Formula, Space group, Case, Theory, Remark, Result, observed
Cd2Hg4S3Se3, Cm, -0.8% biaxial strain in the (100) plane, DFT (r2SCAN), -, average volume per atom 27.5 Å^3/atom, -
GaAlRu4La4, C2, +1.2% biaxial strain in the (100) plane, hybrid DFT (HSE06), -, theoretical band gap 0.00 eV, -
ordered Ta0.25Nb0.75S2, Imm2, at 3 GPa, r2SCAN+D3(BJ), -, average volume per atom 18.1 Å^3/atom, -
Cu2RhSc3Ge3, Amm2, -, AM05, doubtful: it includes the strain energy of another functional's geometry, E_f -0.78 eV atom⁻¹, -
HgCu2SiS3Se, Cm, -, MACE-MPA-0 (machine-learned potential), -, average volume per atom 20.7 Å^3/atom, -
rock-salt YN, Fm-3m, +0.8% biaxial strain in the (110) plane, DFT (PBEsol), without LO-TO splitting, maximum zone-center phonon frequency (no LO-TO splitting) 194 1/cm, -
CrGe2, P6222, on the lattice of CrSi2, DFT (PBEsol), -, theoretical band gap 0.24 eV, -
MoSnCu6S8, F-43m, at 6 GPa, DFT (PBEsol), -, theoretical band gap 0.63 eV, -
Ti2WHfSi4, Pmm2, at 9 GPa, hybrid DFT (HSE06), -, theoretical band gap 0.00 eV, -
La2Zn5Sn3, P-4m2, -, DFT (LDA), -, theoretical band gap 0.00 eV, -
TiTaNbHfC4, P-1, -2.4% biaxial strain in the (100) plane, HSE12, -, DOS within ~0.4 eV of EF 0.210 states/eV per atom, -
Sn2SiGeO8, I-4m2, -, EV93, -, me* 0.25 m_e, -
PbAgI3, Cmcm, -, LAK, -, mh* (harmonic average over directions) 0.765 m_e, -
Cr2Te2ClI, Pmm2, -, TM, doubtful: it includes the strain energy of another functional's geometry, E_f -0.56 eV atom⁻¹, -
CdPb3S4, P-43m, -, DFT (r2SCAN), -, absorption edge at α = 10 μm⁻¹ 2.313 eV; R at 589 nm 26.48 %; refractive index n (λ = 589 nm) 3.090; extinction coefficient at 589 nm 0.291; refractive index n (λ = 193 nm) 1.222; extinction coefficient at 193 nm 1.792, -
CdMnSc2C, P4/mmm, -, GAM, -, average volume per atom 17.4 Å^3/atom, -
C4H5N3Se, P-1, at 4.5 GPa, r2SCAN+D3(BJ), -, average volume per atom 8.9 Å^3/atom, -
CoTa2, I4/mcm, +0.8% uniaxial strain along [001], DFT (r2SCAN), -, lattice parameter a 6.071 Å; lattice parameter c 5.009 Å; crystal density 15.14 g/cm^3; ⟨dNN⟩ 2.567 Å; shortest bond length from Ta to its first coordination sphere 2.598 Å; maximum first-shell bond length around tantalum 3.220 Å, "unstrained CoTa2 (I4/mcm): a = 6.116, c = 4.969 Å (diffraction)"
Ti2ZrGeO8, Cm, at 5 GPa, DFT (PBEsol), doubtful, mh* (harmonic average over directions) 4.932 m_e, -
Cu3NiPt2, C2/m, -, r2SCAN+rVV10, -, average volume per atom 12.6 Å^3/atom, -
SrBi2S4, R-3m, -, rev-vdW-DF2, -, G_Hill 23.31 GPa; VRH Young's modulus 57.89 GPa; C11 88.24 GPa; C12 25.13 GPa; C13 22.45 GPa, -
SiO2, Cc, -, DFT (LDA), -, theoretical Eg (direct) 6.522 eV, "SiO2 (P42/mnm): optical gap = 8.75 eV (single crystal, 290 K, optical absorption threshold)"
Al4InP4Sb, Imm2, -, DFT (r2SCAN), -, average volume per atom 23.0 Å^3/atom, -
NbTa2SbO10, Pm, -, DFT (PBEsol), doubtful, mh* (harmonic average over directions) 4.389 m_e, -
Pb5S2SeTe2, R-3m, -, DFT (PBEsol), -, me* 0.12 m_e, -
SnPb3Se4, Cmmm, -, MACE-MPA-0 (machine-learned potential), -, incompressibility 44 GPa, -
K4HF3, Pm-3m, -, hybrid DFT (HSE06), -, average volume per atom 20.0 Å^3/atom, -
C12H10Cl2HgN2O4, P-1, -, HSE06+D3(BJ), -, E_f -0.37 eV atom⁻¹, -
Ge2Sn2STe3, Pmmm, -, PET-OMAD-S (machine-learned potential), -, E_f -0.19 eV atom⁻¹, -
AlY3La4O12, P-1, +1.2% biaxial strain in the (100) plane, hybrid DFT (HSE06), -, theoretical Eg (direct) 5.963 eV, -
AlAsSe, P21/m, -, DFT (LDA), -, average volume per atom 25.2 Å^3/atom, -
MnGe, P6/mmm, spins ferromagnetic, DFT (r2SCAN), -, DOS within ~0.4 eV of EF 0.357 states/eV per atom; spin polarization near EF -26.29 %; largest single-site spin moment (m_max) 2.471 μ_B, "MnGe (P213): ordered moment = 1.81 μB (for Mn, in a model of a helix of constant moment, at 1.8 K, by neutron diffraction, on a powder)"